Calculated properties

formula; symmetry; case; measured; functional; remark; result
NiAs-type nickel bismuthide; P6₃/mmc; +1% strain applied along the [0001] axis; -; LDA; -; lowest optical-branch frequency at the BZ center (negative for an imaginary mode) 97.53 cm^-1
ScBiRu₂O₆ (scandium bismuth ruthenium oxide); R3; -; -; MACE-MPA-0 (machine-learned potential); -; lowest optical-branch frequency at the BZ center (negative for an imaginary mode) 109.3 cm^-1
Mg2Pb; Fm-3m; -; -; PBE; -; lowest optical-branch frequency at the BZ center (negative for an imaginary mode) 164.7 cm^-1
ordered InP₀.₄As₀.₆; Imm2; under biaxial strain of +2% in the (010) plane; -; PET-MAD-S 1.6 (machine-learned potential); -; lowest optical-branch frequency at the BZ center (negative for an imaginary mode) 46.22 cm^-1
ordered HgCl₀.₅I₀.₅; I4mm; ε = +3% along [110], all other strain components zero; -; rev-vdW-DF2; -; lowest optical-branch frequency at the BZ center (negative for an imaginary mode) 29.74 cm^-1
ordered Hg₀.₅Cd₀.₅Se; P3m1; -; -; PBE; -; lowest optical-branch frequency at the BZ center (negative for an imaginary mode) 27.45 cm^-1
2H delafossite copper aluminum oxide; -; under biaxial strain of -1.2% in the (0001) plane; unstrained CuAlO2 (R-3m): electronic permittivity = 3.6 (single crystal, along c, refractive index from interference fringes); PBEsol; -; "lowest optical-branch frequency at the BZ center (negative for an imaginary mode) 74.49 cm^-1; mean electronic dielectric constant ε_∞ 5.737"
ordered In₀.₅Al₀.₅Sb; R3m; -2% strain applied along the [0001] axis; -; SevenNet-0+D3(BJ) (machine-learned potential); -; lowest optical-branch frequency at the BZ center (negative for an imaginary mode) 45.28 cm^-1
HfPtS₄ (hafnium platinum sulfide); P2/m; under biaxial strain of +0.75% in the (100) plane; -; PBE+D3(BJ); -; lowest optical-branch frequency at the BZ center (negative for an imaginary mode) -78.39 cm^-1
AgAu2In; F-43m; -; -; PET-MAD-S 1.6 (machine-learned potential); -; lowest optical-branch frequency at the BZ center (negative for an imaginary mode) 77.57 cm^-1
cassiterite (tin dioxide); -; -; -; LDA; -; lowest optical-branch frequency at the BZ center (negative for an imaginary mode) 94.59 cm^-1
ordered PbS₀.₅Te₀.₅; P3m1; -; -; LDA; -; lowest optical-branch frequency at the BZ center (negative for an imaginary mode) 32.88 cm^-1
paraguanajuatite (bismuth selenide); -; -; -; PET-OMAD-S+D3(BJ) (machine-learned potential); -; lowest optical-branch frequency at the BZ center (negative for an imaginary mode) 45.81 cm^-1
MgZnO2; P-4m2; -; -; SevenNet-0 (machine-learned potential); -; lowest optical-branch frequency at the BZ center (negative for an imaginary mode) 181.0 cm^-1
Cs₃BrI₂; C2/m; -; -; PET-OMAD-S (machine-learned potential); -; lowest optical-branch frequency at the BZ center (negative for an imaginary mode) 33.50 cm^-1
rock-salt TiC; Fm-3m; +1% biaxial strain in the (111) plane; -; GFN1-xTB (tight binding); -; lowest optical-branch frequency at the BZ center (negative for an imaginary mode) 361.4 cm^-1
ZnSnS2; Pm; -; -; PBEsol; -; lowest optical-branch frequency at the BZ center (negative for an imaginary mode) 74.47 cm^-1
CsTlBr₂ (cesium thallium bromide); P3̄m1; -; -; PET-MAD-S 1.6 (machine-learned potential); -; lowest optical-branch frequency at the BZ center (negative for an imaginary mode) 27.59 cm^-1
CoSe; P63/mmc; -1.2% uniaxial strain along [0001]; -; PBEsol; -; lowest optical-branch frequency at the BZ center (negative for an imaginary mode) 84.82 cm^-1
HCrSe₂; Cmcm; -; -; PET-OMat-S (machine-learned potential); -; lowest optical-branch frequency at the BZ center (negative for an imaginary mode) -715.5 cm^-1
LaScS3; P3m1; -; -; SevenNet-l3i5 (machine-learned potential); doubtful: it relaxed to a cell whose proportions differ from the given one's by over 8%; lowest optical-branch frequency at the BZ center (negative for an imaginary mode) 68.19 cm^-1
InAlPSb; R3m; +2% biaxial strain in the (0001) plane, other dimensions held; -; SevenNet-l3i5 (machine-learned potential); -; lowest optical-branch frequency at the BZ center (negative for an imaginary mode) 60.66 cm^-1
tungsten phosphide; P6̄m2; under biaxial strain of -1.5% in the (0001) plane; -; PBEsol; -; lowest optical-branch frequency at the BZ center (negative for an imaginary mode) 408.2 cm^-1
RbCdSb (rubidium cadmium antimonide); P4/nmm; under biaxial strain of +2.4% in the (001) plane; -; r²SCAN; -; lowest optical-branch frequency at the BZ center (negative for an imaginary mode) 43.28 cm^-1
NbSiC₂; P6₃mc; -; -; LDA; -; lowest optical-branch frequency at the BZ center (negative for an imaginary mode) 67.55 cm^-1
WMoS4; -; sheet, -1% biaxial strain in its plane; -; Stillinger-Weber (force field); -; lowest optical-branch frequency at the BZ center (negative for an imaginary mode) 142.4 cm^-1
LT-TiPtGe; -; +1% (111) biaxial strain, out-of-plane dimension fixed; -; PBEsol; -; lowest optical-branch frequency at the BZ center (negative for an imaginary mode) 189.8 cm^-1
MgZn3S2Se2; P3m1; -; -; PBE+D3; -; lowest optical-branch frequency at the BZ center (negative for an imaginary mode) 42.60 cm^-1
Sc3GaN4; Cmmm; -; -; PET-MAD-S 1.6+D3(BJ) (machine-learned potential); -; lowest optical-branch frequency at the BZ center (negative for an imaginary mode) 84.45 cm^-1
TiNbSi4; F222; -; -; SevenNet-l3i5 (machine-learned potential); -; lowest optical-branch frequency at the BZ center (negative for an imaginary mode) 142.5 cm^-1
SnPbHf₂O₆ (tin lead hafnium oxide); Amm2; -; -; SevenNet-0 (machine-learned potential); -; lowest optical-branch frequency at the BZ center (negative for an imaginary mode) -47.36 cm^-1
ZnSnSi₂O₇; C2; -; -; MACE-MPA-0 (machine-learned potential); -; lowest optical-branch frequency at the BZ center (negative for an imaginary mode) 20.82 cm^-1